Calculated properties

PBEsol gives Al2PAs [P3m1, No. 156] ((11-20) in-plane biaxial strain of -1.2%) a mean electron mass of 0.32 electron masses.
PBEsol gives Ga3P2As [P3m1, No. 156] a density of 4.580 g/cm³, a mean distance to the nearest neighbour of 2.367 Å, a lattice constant a of 3.896 Å, a lattice constant c of 9.544 Å and a mean distance from the Ga site to its 4 nearest neighbours of 2.386 Å.
GLLB-SC predicts that Tl2SiF6 (thallium hexafluorosilicate) [Fm-3m, No. 225] has a computed smallest direct gap of 8.090 eV.
PBEsol predicts that hcp Cd [P63/mmc] (at 1 GPa) (remark: without LO-TO splitting) has a top optical phonon of 123 cm⁻¹.
GW (G0W0 from PBE) predicts that rock-salt calcium selenide [Fm-3m, No. 225] has a computed band gap of 3.6 eV. In experiments on it, the band gap is 3.85 eV (NaCl type, single crystal, 2 K, indirect, X conduction band to Gamma valence band).
PBEsol predicts that B2AlP2Sb [P3m1, No. 156] has a bulk modulus of 107 GPa.
PBEsol predicts that antiperovskite K3OI has a lattice constant a of 5.268 Å, a density of 2.955 g/cm³ and a mean distance to the nearest neighbour of 2.852 Å. In the lab, K3OI (Pm-3m) shows a = 5.283 Å (diffraction).
PBEsol predicts that β-cristobalite silica [I-42d, No. 122] (+2% biaxial strain in (001), no Poisson relaxation) has a mean electron mass of 0.56 electron masses. Experimentally, SiO2 (amorphous) has an electron mass of 0.5 m_e (film, tunnelling effective mass, thermally grown thin oxide, Fowler-Nordheim tunnelling).